formula  space group  case  measured  theory  remark  result
HfPb2SiO8  I-4m2  -  -  rMGGAC  -  calculated E_g 1.8 eV
GeTe3V  R-3  -  -  HSE  -  maximum local spin moment 2.122 Bohr magnetons
AsCdMn2N  Cmcm  -  -  SevenNet-l3i5 (machine-learned potential)  doubtful: it relaxed to a cell whose proportions differ from the given one's by over 8%  VRH shear modulus G 15.73 GPa; Hill-averaged Young's modulus 43.24 GPa; Poisson's ratio (Hill) 0.374; longitudinal acoustic velocity (polycrystalline average) 3.360 km s⁻¹; polycrystalline transverse sound velocity 1.506 km s⁻¹; Debye temperature from elastic constants 205.5 K
Cl4Cs3Rb  Cmmm  -  -  PET-OMat-S (machine-learned potential)  -  V/N 43 Å³/atom
Co3NiRh2  C2/m  -1% uniaxial strain along [001]  -  r²SCAN  -  longest Rh–X distance (X = first-shell neighbor) 2.670 Å; mean lateral strain ε_lat 0.354 %
In2N7Sc3Y2  R3m  -  -  PET-OMat-S (machine-learned potential)  -  lowest zone-center optical phonon frequency (negative if imaginary) 59.96 cm^-1
CoGeNb  P4/nmm  -  -  r²SCAN  -  theoretical density 8.805 g/cc; mean nearest-neighbour distance 2.472 Å; unit cell dimension a 3.681 Å; cell length c 6.250 Å; average distance from the Nb site to its 9 nearest neighbors 2.711 Å
CsRbAuBi  Ama2  -  -  r2SCAN+D3(BJ)  doubtful: it includes the strain energy of another functional's geometry  ΔH_f -0.5 eV per atom
Al2N4ScY  R3m  -  -  GGA-PBEsol  without LO-TO splitting  highest Γ-point phonon frequency 704 cm^-1
Cu2ZnSiS4  Pmn21  at 5 GPa  Cu2ZnSiS4 (Pmn21) at ambient pressure: volume = 18.26 Å³/atom (296 K, diffraction)  r²SCAN  -  V/N 17 Å³/atom
CuGaIrRh  F-43m  -  -  optB86b-vdW  -  calculated E_g 0.0 eV
AlCl6Cs2Rb  Fm-3m  -  -  PBEsol+D3(BJ)  -  calculated direct band gap 4.572 eV